Simulation summary

1. Cu2FeO4 [I41/amd, no. 141], transition: Curie: PBE linear response, mean field T_C^MFA (linear response) 1235 K
2. BaHgF4 [I41/amd, no. 141]: r2SCAN+rVV10 magnetization M 0.00 Bohr magnetons per atom
3. K2CoO3 [C2/m, no. 12]: r2SCAN+rVV10 largest site-resolved magnetic moment 2.69 μ_B, μ_0M_s 0.00 T, energy by which FM order is favored over the best competing order -105 meV per magnetic atom
4. K2MgZnP2 [P-4m2, no. 115]: HSEsol magnetization M 0.00 Bohr magnetons per atom
5. LiMn2AlTe4 [I-42m, no. 121]: r2SCAN+rVV10 mass density 4.69 g/cm3, E_compound − E_competing phases 87 meV atom⁻¹, cohesive energy of the solid 3.40 eV/atom
6. BaMgSnS4 [Ama2, no. 40]: DD-r2SCANH with spin-orbit coupling difference between the lowest direct and fundamental band gaps (E_dir − E_g) in DD-r2SCANH 0.00 eV
7. ZrVSb [I4/mmm]: GGA-PBEsol E_f -0.49 eV/atom
8. Zr2GaB2 [P-6m2, no. 187]: GGA-PBE bulk modulus K 146 GPa
9. Zn3Al2Te6 [R3, no. 146]: HSEsol E_f -0.56 eV/atom
10. K2NiF4-type K2CoF4: r2SCAN+U magnetization M 0.00 Bohr magnetons per atom
11. K3TlBr4 [Pm-3m, no. 221]: r2SCAN+rVV10 mass density 3.78 g/cm3, E_compound − E_competing phases 6 meV atom⁻¹, cohesive energy of the solid 3.10 eV/atom
12. Sr2MgMn2As2O2 [I4/mmm], double counting: following, kelvin: 600: PBEsol+DMFT at 600 K, paramagnetic PM-phase electronic gap within DMFT 1.1 eV, largest long-time local moment (z component, paramagnetic DMFT) 4.5 μ_B, largest equal-time local moment along one axis in DMFT 4.60 μ_B
13. LuYF6 [P-6, no. 174]: HSE computed min. direct gap 10.60 eV, mass density 5.95 g/cm3
14. NaNH2 [P4222]: r²SCAN atomic volume 12.4 Å³ per atom; vs expt.: NaNH2 (Fddd): volume = 11.79 Å³/atom (diffraction)
15. CsAgO [P-6m2]: r²SCAN atomic volume 27.1 Å³ per atom; vs expt.: CsAgO (I4/m): volume = 27.01 Å³/atom (diffraction)
16. FeVO3 [Cc, no. 9]: r2SCAN+U E_f -2.04 eV/atom
17. RbNa3SnO3 [R-3, no. 148]: r²SCAN mass density 2.95 g/cm3, E_compound − E_competing phases 0 meV atom⁻¹, cohesive energy of the solid 3.48 eV/atom
18. FeCoRh2 [Fm-3m, no. 225]: r²SCAN largest site-resolved magnetic moment 3.34 μ_B, μ_0M_s 1.67 T, magnitude of the spin polarisation P at the Fermi energy 77 %, energy by which FM order is favored over the best competing order 39 meV per magnetic atom
19. CrAl8 [R-3]: r²SCAN E_f -0.05 eV/atom
20. K2CoS2 [Ibam]: r²SCAN atomic volume 25.6 Å³ per atom
21. Mn2TaAl [Fm-3m, no. 225]: r²SCAN E_f -0.22 eV/atom
22. V2Mo3C5 [P63/mmc]: GGA-PBE shear modulus of elasticity 209 GPa, E-modulus 519 GPa
23. BaCuN [C2/c, no. 15]: r²SCAN E_f -0.49 eV/atom
24. BaThI6 [R-3]: r²SCAN E_f -1.64 eV/atom